First-principles data

r²SCAN run on SrLaIr4 (F-43m) finished: atomic volume = 19.0 Å3/atom
r²SCAN run on C14 TiZn2 (P6_3/mmc) finished: atomic volume = 14.8 Å3/atom; vs expt.: volume = 15.19 Å³/atom (diffraction)
r2SCAN+rVV10 run on monoclinic NaZnInCl4 (P2_1/m) finished: atomic volume = 25.8 Å3/atom
r²SCAN run on triclinic La3NiGeS7 (P1) finished: atomic volume = 22.9 Å3/atom
r²SCAN run on Na2EuF6 (Amm2) finished: atomic volume = 12.2 Å3/atom
r²SCAN run on tetragonal Mg3NbRh4 (I4/mmm) finished: atomic volume = 15.0 Å3/atom
r²SCAN run on hexagonal Sc2Pt12Ge7 (P-6) finished: atomic volume = 16.4 Å3/atom
r2SCAN+rVV10 run on rhombohedral Tl3Sc3PaS8 (R-3m) finished: atomic volume = 25.1 Å3/atom
r²SCAN run on tetragonal Sc2Mg2Pd (I4/mmm) finished: atomic volume = 21.1 Å3/atom
r2SCAN+rVV10 run on rhombohedral Ac2Ga2S (R-3m) finished: atomic volume = 26.9 Å3/atom
r²SCAN run on NiRhCu2 (C2/m) finished: atomic volume = 11.9 Å3/atom
r2SCAN+U run on monoclinic Fe6OF11 (Cm) finished: atomic volume = 12.0 Å3/atom
r²SCAN run on Cu2Al (Cmcm) finished: atomic volume = 12.3 Å3/atom
r²SCAN run on Ta4Au2CN (P-3m1) finished: atomic volume = 14.6 Å3/atom
r²SCAN run on tetragonal Zr2AgAl (I4/mmm) finished: atomic volume = 19.6 Å3/atom
r²SCAN run on monoclinic CsGa(SeO3)2 (C2/m) finished: atomic volume = 16.7 Å3/atom; vs expt.: volume = 16.47 Å³/atom (173 K, diffraction)
r²SCAN run on hexagonal PdZn2Al (P6_3/mmc) finished: atomic volume = 15.3 Å3/atom
r²SCAN run on monoclinic Ba10CuZn4W5O30 (C2/m) finished: atomic volume = 13.4 Å3/atom
r²SCAN run on tetragonal Li2La2Sb2O (I4/mmm) finished: atomic volume = 24.1 Å3/atom
r2SCAN+rVV10 run on rhombohedral Ca8AsP3I4 (R-3m) finished: atomic volume = 29.5 Å3/atom
r²SCAN run on tetragonal PdCuSi (P4/nmm) finished: atomic volume = 13.3 Å3/atom
r²SCAN run on tetragonal Rb2KCdH5 (I4/mcm) finished: atomic volume = 20.7 Å3/atom
r²SCAN run on rhombohedral LaPtCu2 (R3m) finished: atomic volume = 19.5 Å3/atom
r2SCAN+rVV10 run on Rb3SrHg2Cl9 (P-3m1) finished: atomic volume = 31.0 Å3/atom
r2SCAN+U+rVV10 run on cubic Cs2TlCrBr6 (Fm-3m) finished: atomic volume = 34.9 Å3/atom
r²SCAN run on monoclinic Na2SrHfS4 (P2/m) finished: atomic volume = 22.7 Å3/atom
r2SCAN+U run on monoclinic Ge3MoF9 (Cc) finished: atomic volume = 17.2 Å3/atom
r²SCAN run on tetragonal MgMnGe (P4/nmm) finished: atomic volume = 17.5 Å3/atom; vs expt.: volume = 17.21 Å³/atom (diffraction)
r²SCAN run on cubic MgIrAgZn (F-43m) finished: atomic volume = 15.1 Å3/atom
r²SCAN run on Ta4NbW3 (Pmmm) finished: atomic volume = 17.1 Å3/atom
r²SCAN run on Yb2Co3Ga9 (Cmcm) finished: atomic volume = 15.3 Å3/atom
r2SCAN+U+rVV10 run on Tl2MoBr4Cl2 (C2/m) finished: atomic volume = 28.8 Å3/atom